DFT results

Formula & Symmetry & System & measured & Method & Remark & V/N [Å³ per atom] \\
\hline
Ba1 Gd2 Se3 & #12 & +1.6% biaxial strain in the (100) plane & - & PBEsol & - & 27.3 \\
Al2 Ba1 O8 Ti2 & #147 & - & - & rigid-ion Morse (force field) & - & 16.0 \\
H6 Li1 Mn1 Tl2 & #164 & at 6 GPa & - & LDA & - & 9.1 \\
α-dibismuth triselenide & - & - & volume 28.38 Å³/atom (diffraction) & PET-OMat-S+D3(BJ) (machine-learned potential) & - & 28.4 \\
wurtz-kesterite Ag$_{2}$ZnSiS$_{4}$ & - & at 6 GPa & - & PBEsol & - & 18.8 \\
WAlCu & I4mm & - & - & PBEsol & - & 13.9 \\
Bi1 Br6 Ca1 Cs1 & #163 & - & - & PBEsol & - & 41.8 \\
ordered Ta$_{0.5}$Nb$_{0.5}$Al$_{3}$ & #38 & - & - & PET-OMAD-S (machine-learned potential) & - & 15.6 \\
As1 Ca1 H1 Mn1 & #129 & at 10 GPa & - & PET-OMat-S (machine-learned potential) & - & 13.5 \\
Co1 Ni5 Pd1 Pt1 & #123 & - & - & LDA & - & 11.3 \\
Ge1 Pd1 S4 & #10 & - & - & LDA & doubtful: it relaxed to a cell whose proportions differ from the given one's by over 8% & 17.1 \\
Ni1 Ti1 & #157 & +2% uniaxial strain along [0001] & unstrained Ni1 Ti1 (P21/m): volume 13.69 Å³/atom (diffraction) & EAM (force field) & doubtful & 14.3 \\